Computed values

Cd₃HgSe₄ (Pm) was studied in DFT (PBEsol), where its average volume per atom equals 28.3 Å³ per atom. Within HSE06 hybrid DFT, BaYMn₄P₄ (P4/mmm) (under 4.5 GPa) (remark: doubtful: the cell isn't fully relaxed) is found to have an average volume per atom of 18.3 Å³ per atom. As measured, Mo (Im-3m) has a volume of 15.58 Å³/atom (diffraction). fcc molybdenum was studied in EAM (force field), where its average volume per atom equals 17.5 Å³ per atom. Within DFT (PBEsol), A15 vanadium-gallium (without spin polarization) is found to have an average volume per atom of 13.2 Å³ per atom. Ta₂TiWCo₈ (P-4m2) (under 8 GPa) was studied in r2SCAN meta-GGA, where its average volume per atom equals 12.2 Å³ per atom. Within r2SCAN meta-GGA, Ag₅Cu₄ (I4/mmm) is found to have an average volume per atom of 14.7 Å³ per atom. Experimentally, unstrained C8H8Br4 (P21/c) has a volume of 13.40 Å³/atom (173 K, diffraction). Within rVV10, C₈H₈Br₄ (P2₁/c) (+1.5% equibiaxial strain in (001)) is found to have an average volume per atom of 13.2 Å³ per atom. PdCu₄Ag (F-43m) was studied in DFT (PBEsol), where its average volume per atom equals 13.0 Å³ per atom.